DFT results

Crystal & Space group & System & Method & Remark & Result & experimental value \\
\hline
rock-salt SnAs & Fm-3m & - & PBE & - & ΔHf -0.1 eV atom⁻¹ & - \\
Sn₂MgGeO₄ & Cm, no. 8 & - & rev-vdW-DF2 & - & volume per atom 15 Å³ per atom & - \\
FeVSb & F-43m, no. 216 & - & r2SCAN & - & theoretical direct band gap 1.236 eV & - \\
Fe2P-type barium dichloride & - & -1.5% strain along the [11-20] axis, no transverse cell relaxation & PBEsol & without LO-TO splitting & ω_max(Γ) 226 cm-1 & - \\
SnSi₅ & Imm2, no. 44 & - & PBEsol & without LO-TO splitting & ω_max(Γ) 497 cm-1 & - \\
SiO2 & P6222 & +1.2% shear strain between [0001] and [11-20] & PBEsol & - & average electron effective mass 0.52 m0 & SiO2 (amorphous): electron mass = 0.5 m_e (film, tunnelling effective mass, thermally grown thin oxide, Fowler-Nordheim tunnelling) \\
dinickel germanide (Ni₂Ge) & P6₃/mmc, no. 194 & at a pressure of 10 GPa & LDA & - & N(E) within ~0.2 eV of EF 0.599 states/eV per atom & - \\
V₆NaO₁₅ & Cm, no. 8 & - & PBE+U & - & ΔHf -2.3 eV atom⁻¹ & V6NaO15 (C2/m): formation enthalpy = -1200 kcal/mol (298 K) \\
La2CoHfO6 & P4/mmm & - & PBEsol & doubtful & magnetic moment 0.0 μB per atom & - \\
Ba₅Cl₂Br₈ & P4/n, no. 85 & - & r2SCAN & - & ΔHf -2.7 eV atom⁻¹ & - \\
Hg₂SSe & P3m1, no. 156 & -0.75% (0001) biaxial strain & PET-OMat-S (machine-learned potential) & - & volume per atom 29 Å³ per atom & - \\
WSnLi₂O₆ & P4/m, no. 83 & - & LAK & doubtful & average electron effective mass 0.93 m0 & - \\
spinel manganese orthotitanate & Fd-3m, no. 227 & - & WC & not the ground state & magnetic moment 1.4 μB per atom & saturation moment per atom = 0.0643 μB (spinel) \\
T-La2CuO4 & I4/mmm & +2.4% biaxial strain in the (110) plane & PBEsol & - & N(E) within ~0.2 eV of EF 0.144 states/eV per atom; strain energy per atom 10.44 meV per atom; mean in-plane stress σ∥ (positive = tensile) 5.342 GPa & - \\
Ti₃CaBa₂O₉ & Amm2, no. 38 & - & PBE & - & ΔHf -3.1 eV atom⁻¹ & - \\
LaYSc2O6 & Cm & - & LDA & - & directional harmonic mean hole mass ⟨1/mh*⟩⁻¹ 1.749 m0 & - \\
MoWS₂Te₂ & P3m1, no. 156 & -1% (0001) biaxial strain & PBE+D3(BJ) & - & relative change in the (0001) interplanar spacing 0.385 % & - \\
AlBNP & P3m1 & - & rev-vdW-DF2 & - & volume per atom 13 Å³ per atom & - \\
BeZnS2 & P-6m2 & - & MACE-MPA-0 (machine-learned potential) & - & lowest ω_opt(Γ) (< 0 if imaginary) -370.6 cm-1 & - \\
GeSi2O6 & C222 & +2.25% biaxial strain in the (001) plane & HSE06@PBE & - & theoretical bandgap 6.3 eV & - \\
Ge₂SiP₃ & - & ultrathin sheet, ε_biax = +1.5% in plane & HSE06@PBE & - & theoretical direct band gap 2.350 eV & - \\
Al₃P₂As & P3m1, no. 156 & - & PBEsol & - & volume per atom 21 Å³ per atom & - \\
Ga₂InYO₆ & R3, no. 146 & - & MACE-MPA-0 (machine-learned potential) & - & volume per atom 12 Å³ per atom & - \\
hcp Ru & P63/mmc & -1% biaxial strain in the (0001) plane & LDA & - & lowest ω_opt(Γ) (< 0 if imaginary) 209.3 cm-1 & - \\
Al₆CuIr & P-6m2, no. 187 & at a pressure of 5 GPa & r2SCAN & - & relative change in volume ΔV/V0 -3.506 % & - \\
NbAs & I41md & on the lattice of NbP & PET-OMat-S (machine-learned potential) & - & arithmetic mean of the Voigt and Reuss shear moduli 103.3 GPa; polycrystalline Young's modulus (Hill) 272.5 GPa; elastic stiffness coefficient c11 373.8 GPa; elastic stiffness coefficient c12 242.6 GPa; elastic stiffness coefficient c13 192.4 GPa; elastic stiffness coefficient c33 298.4 GPa & - \\
niobium(IV) sulfide (NbS₂) & P-3m1, no. 164 & - & PBE+D3(BJ) & - & ρ 4.782 g/cc; mean NN distance 2.467 Å; unit-cell parameter a 3.317 Å; length of lattice vector c 5.724 Å; mean S-site bond distance (CN = 3) 2.467 Å & NbS2 (P-3m1): a = 3.42, c = 5.938 Å (film, 293 K, synchrotron powder XRD); NbS2 (rhombohedral, R3m): density = 4.4 g/cm³ (298 K) \\
SnHfPb₂O₆ & P4/mmm, no. 123 & - & PW91 & - & theoretical bandgap 2.5 eV & - \\
B2 NiAl & Pm-3m & - & PBEsol & - & volume per atom 12 Å³ per atom & volume = 11.96 Å³/atom (diffraction) \\
SnHfSiO6 & P2 & -3% uniaxial strain along [010] & LDA & - & d_max from O to its first coordination shell 1.916 Å; average strain perpendicular to the loading direction 1.355 % & - \\
1T-hafnium(IV) selenide & - & - & PET-OMAD-S+D3(BJ) (machine-learned potential) & - & volume per atom 23 Å³ per atom & - \\
Zr₃GeO₈ & I-42m, no. 121 & -1.6% (001) biaxial strain & PBE & - & relative change in the (001) interplanar spacing 1.217 % & - \\